Computed values

| compound | space group | case | experiment | method | remark | cell volume per atom [Å3/atom] |
|---|---|---|---|---|---|---|
| Lu | P63/mmc | at 2 GPa | Lu (P63/mmc) at ambient pressure: volume = 29.50 Å³/atom (diffraction) | SevenNet-0 (machine-learned potential) | - | 28 |
| VWSr2O6 | Fm-3m | - | - | PBE+U | - | 13 |
| TaRuN2 | P63/mmc | - | - | PET-OMat-S (machine-learned potential) | - | 10 |
| VTlCs4P4 | I222 | - | - | DFT-PBE | - | 36 |
| Hf5SiN8 | I-4 | - | - | DFT-PBE | - | 13 |
| Be | P63/mmc | at 8 GPa | Be (P63/mmc) at ambient pressure: volume = 8.11 Å³/atom (diffraction) | PET-OMAD-S (machine-learned potential) | - | 7 |
| ZnSiO3 | Ibam | -0.75% biaxial strain in the (001) plane | unstrained ZnSiO3 (C2/c): volume = 11.05 Å³/atom (diffraction) | PET-OMAD-S (machine-learned potential) | - | 14 |
| Pd6FeMn | P4/mmm | - | - | PET-OMat-S (machine-learned potential) | - | 15 |
| PdPt4 | R-3m | +1.6% biaxial strain in the (0001) plane | - | PET-MAD-S 1.6 (machine-learned potential) | - | 15 |
| bixbyite In2O3 | - | - | volume = 12.94 Å³/atom (diffraction) | DFT-PBE | - | 14 |
| Ni3Pt2Co4Fe5 | P4mm | +1.5% uniaxial strain along [001] | - | SevenNet-l3i5 (machine-learned potential) | doubtful: it relaxed to a cell whose proportions differ from the given one's by over 8% | 12 |
| PbHgSSe | P3m1 | - | - | DFT (LDA) | - | 31 |
| Ti2ZrPb3O9 | Pmm2 | +2% biaxial strain in the (001) plane | - | DFT (r2SCAN) | - | 14 |
| Zr3TaN4 | R-3m | - | - | PET-OMat-S (machine-learned potential) | - | 12 |
| NiAs-type BiNi | - | +1% uniaxial strain along [0001] | - | DFT (r2SCAN) | - | 19 |
| GaIn2N3 | P-3m1 | - | - | PW91 | - | 12 |
| tetragonal RuSrO3 | I4/mcm | - | RuSrO3 (Pnma): volume = 12.08 Å³/atom (diffraction) | DFT (r2SCAN) | doubtful | 12 |
| MnPtAgPb | P-42m | - | - | DFT-PBEsol | - | 18 |
| wurtzite ZnO | P63mc | - | volume = 11.80 Å³/atom (diffraction) | PBE+D3(BJ) | - | 12 |
| Bi2Te | P4/nmm | - | - | GFN1-xTB (tight binding) | - | 27 |
| Sc2SnS2Te2 | I-4m2 | - | - | PET-MAD-S 1.6 (machine-learned potential) | - | 26 |
| Al2GaGdO6 | Cm | - | - | DFT-PBEsol | - | 11 |
| BiCuOTe | P4/nmm | +1.5% uniaxial strain along [001] | - | PET-OMAD-S (machine-learned potential) | - | 19 |
| wurtzite InAs | P63mc | - | InAs (F-43m): volume = 27.79 Å³/atom (diffraction) | PET-OMAD-S+D3(BJ) (machine-learned potential) | - | 27 |